marcasite-type RuSb2 in Pnnm / DFT-r2SCAN / density: 8.87 g/cm³ / energy above competing phases: -139 meV/atom / cohesive energy: 4.08 eV/atom; vs experiment: density 9.18 g/cm³ (loellingite, 298 K)
spinel ZnV2O4 / DFT-r2SCAN / largest atomic moment: 1.44 μB / magnetisation: 0.00 T / lead of parallel spins over the best other order: -42 meV per magnetic atom; vs experiment: ordered moment 0.65 μB (for V, in the slightly tetragonal phase below 51 K, at 1.8 K, by neutron diffraction, on a powder)
SrMg8Zn4 in I4/mmm, (112) surface / DFT-r2SCAN / surface energy: 0.84 J/m²
ZnAlSbTe in R3m, V on Al's site / the study of a defect in HSE06 (in r²SCAN+rVV10's lattice) / defect's acceptor level by HSE06, above the valence-band top: 1.10 eV / defect's deepest level by HSE06, from the nearer band edge: 0.95 eV
Sr15Cu8CdO24 in C2 / DFT-HSE06 / formation energy: -2.04 eV per atom
monoclinic Ag2SiS3 in P21/c / r²SCAN+rVV10 / elongation of the equilibrium shape: 1.2 / flatness of the equilibrium shape: 1.12 / share of the equilibrium shape on its main form of face: 29 % / mean surface energy of the equilibrium shape: 0.452 J/m² / formation energy of a 5 nm particle: -0.379 eV per atom / sphericity of the equilibrium shape: 0.91
Cu2InAlSe2S2 in P1 / DFT-r2SCAN / calculated band gap: 0.92 eV
hexagonal Pr2Ir3Al(11-22) surface in P63/mmc / DFT-PBEsol / surface energy: 1.73 J/m²
NbSn in P63/mmc, (20-21) surface / DFT-r2SCAN (remark: perhaps lowered by a distortion) / surface energy: 0.74 J/m²
o-Zr3N4, Ni interstitial defect / DFT-r2SCAN (remark: may include the filling of a band) / binding energy of one added Ni atom: -1.92 eV
rhombohedral Bi2Cd3Al2Te3 in R3m / DFT-HSE06 / calculated least direct gap: 0.67 eV / calculated band gap with spin-orbit coupling: 0.12 eV
Ta3Si in P42/n / DFT-PBEsol / shear modulus: 93 GPa / Young's modulus: 245 GPa
hexagonal Sc3Al in P63/mmc / DFT-PBEsol / mean energy of a set of vacancies: 1.67 eV
monoclinic Rb2TeSe4 in C2/m / r²SCAN+rVV10 / density: 4.55 g/cm³ / cohesive energy: 2.88 eV/atom
tetragonal MgHgZn2Se4 in I-42m, Co interstitial defect / r²SCAN+rVV10 (remark: may include the filling of a band) / binding energy of one added Co atom: -2.41 eV
rhombohedral Hf2ZrN2(01-18) surface in R-3m / DFT-r2SCAN / surface energy: 2.12 J/m²
rhombohedral RuTa11N12 in R32 / DFT-r2SCAN (remark: the magnetic order is undecided) / largest atomic moment: 1.41 μB / magnetisation: 0.00 T / size of the spin polarisation at Fermi level: 0.00 %
tetragonal MgHf3N4 in I4/mmm / r²SCAN+rVV10 / bulk modulus: 260 GPa
monoclinic Ba3Ga3N5 in C2/c / r²SCAN+rVV10 / shear modulus: 31 GPa / Young's modulus: 84 GPa
orthorhombic YSc2O4(110) surface in Cmmm / r²SCAN+rVV10 / work function: 2.36 eV
Cu3Mo2O8(OH)2 in P-1, (110) surface / r²SCAN+U / surface energy: 0.37 J/m²
rhombohedral Pd8Pt7TiF48 in R-3 / r²SCAN0 (remark: the magnetic order is undecided) / largest atomic moment: 1.52 μB / magnetisation: 0.22 T / lead of parallel spins over the best other order: 2 meV per magnetic atom
LaCu4AsP2 in P4/nmm / DFT-r2SCAN / bulk modulus: 111 GPa
tetragonal Hf3P in P42/n, nonmagnetic calculation / DFT-r2SCAN / calculated band gap: 0.00 eV
Zn8GaTi7F48 in R-3 / r²SCAN0 / calculated band gap: 1.15 eV
trigonal Sr4Ta2O9 in P-3c1 / PBEsol ΔSCF, scaled to measurement / estimated energy of Ce³⁺'s lowest 4f-5d absorption: 3.03 eV
BiSc2O2 in I4/mmm / DFT-r2SCAN / shear modulus: 36 GPa / Young's modulus: 94 GPa
Zr6C2N in P42/mnm / r²SCAN+rVV10 / elongation of the equilibrium shape: 1.17 / flatness of the equilibrium shape: 1 / share of the equilibrium shape on its main form of face: 42 % / mean surface energy of the equilibrium shape: 2.33 J/m² / formation energy of a 5 nm particle: -0.640 eV per atom / sphericity of the equilibrium shape: 0.96
Pd7Au5 in C2/m / DFT-r2SCAN / shear modulus: 34 GPa / Young's modulus: 96 GPa
stannite-type Cu2CdGeTe4 / r²SCAN+rVV10 / density: 6.05 g/cm³ / energy above competing phases: 13 meV/atom / cohesive energy: 3.14 eV/atom; vs experiment: density 6.05 g/cm³ (tetragonal)
monoclinic PdTlAs in C2/m / DFT-r2SCAN (remark: with spin-orbit coupling) / energy above competing phases: 46 meV/atom
CrVO4-type InPO4 / DFT-HSE06 / formation energy: -2.13 eV per atom